Simulation summary

[DFT-PBEsol] Sc₃GaO₆ (No. 146): conduction-band effective mass = 1.64 m_0
[DFT-r2SCAN] GeSi₇ (No. 115): elastic stiffness c33 = 163.0 GPa, elastic stiffness c44 = 80.91 GPa, Voigt-Reuss-Hill Poisson ratio ν_VRH = 0.210, Vickers hardness (empirical model) = 10.24 GPa, longitudinal sound speed in the polycrystalline material = 8.210 km s⁻¹, shear sound speed (polycrystalline) = 4.976 km s⁻¹
[DFT-PBEsol] Y₃Sc₂InN₆ (No. 8), (001) in-plane biaxial strain of -2%: energy difference ΔE with respect to the unstrained lattice = 13.29 meV/atom, average in-plane normal stress (+ tensile, − compressive) = -8.224 GPa
[DFT-PBEsol] FeF₂ (No. 136) (remark: not the ground state): mean atomic volume = 11.7 Å^3/atom; vs expt.: volume 12.16 Å³/atom (diffraction)